- CePtIn2 in Cmcm, No. 63: DFT (PBEsol) volume 22.0 Å³ per atom
- L12 Pt3In in Pm-3m, +0.8% uniaxial strain along [110]: r2SCAN meta-GGA volume 16.3 Å³ per atom [measured: unstrained Pt3In (Pm-3m): volume 15.86 Å³/atom (diffraction)]
- In6N3PAs2 in P3m1, P3m1 order with 33% unlike pairs: DFT (PBEsol) volume 20.9 Å³ per atom
- Be8CoIrAl2 in P-4m2, No. 115, ε_[100] = -0.5%, uniaxial: DFT (PBEsol) volume 9.0 Å³ per atom
- BaYMn4P4 in P4/mmm, No. 123, at a pressure of 3 GPa: DFT (PBEsol) volume 15.5 Å³ per atom
- Ta2Nb4As3Sb3 in Cm, No. 8: r2SCAN meta-GGA volume 19.4 Å³ per atom
- AuCu in Pm-3m, -2.4% biaxial strain in the (001) plane: AM05 volume 14.3 Å³ per atom [measured: unstrained AuCu (P4/mmm): volume 14.39 Å³/atom (diffraction)]
- Ti2CoCuAl4 in R-3m, No. 166: r2SCAN meta-GGA volume 14.0 Å³ per atom
- RbMnS2 in I-4m2: SCAN+rVV10 (remark: not the ground state) volume 24.0 Å³ per atom
- La6UO12 in R-3, No. 148, +0.5% (0001) biaxial strain: r2SCAN meta-GGA volume 16.8 Å³ per atom [measured: unstrained La6UO12 (R-3): volume 16.62 Å³/atom (diffraction)]
- MgPd4Ag4 in I4/mmm, No. 139: EAM (force field) volume 16.4 Å³ per atom
- MgCd3SeTe3 in Amm2, No. 38: DFT (PBEsol) volume 32.2 Å³ per atom
- Hf6CrSn2 in P-62m, No. 189, +3.6% (10-10) biaxial strain: r2SCAN+rVV10 volume 21.4 Å³ per atom
- RbPbRhF6 in F-43m: WC volume 14.6 Å³ per atom
- Bi2TeO6 in Aea2, +1.5% biaxial strain in the (001) plane: DFT (PBEsol) volume 13.8 Å³ per atom
- CsPdO6Br in P312, +1.5% biaxial strain in the (11-20) plane: vdW-DF-cx volume 16.7 Å³ per atom
- KOsOCl4 in C2/m, No. 12, ε_[010] = +0.8%, uniaxial: rev-vdW-DF2 volume 22.1 Å³ per atom
- rock-salt YN, -0.5% (111) biaxial strain: r2SCAN meta-GGA volume 14.6 Å³ per atom [measured: unstrained YN (Fm-3m): volume 14.65 Å³/atom (diffraction)]
- Tl4CsH5 in R-3m, No. 166: DFT (PBEsol) volume 18.6 Å³ per atom
- Ge2Sb2Te3S2 in Cm, No. 8: MACE-MPA-0 (machine-learned potential) volume 29.8 Å³ per atom
- La2NiCuGe2 in P-6m2, No. 187: TM volume 21.1 Å³ per atom
- Ni3Ge4 in R-3m, No. 166: DFT (PBEsol) volume 14.2 Å³ per atom
- Al2SnSi3O11 in P1: r2SCAN+D3(BJ) volume 13.2 Å³ per atom
- MnCoS2 in P-4m2, No. 115: r2SCAN+rVV10 volume 16.0 Å³ per atom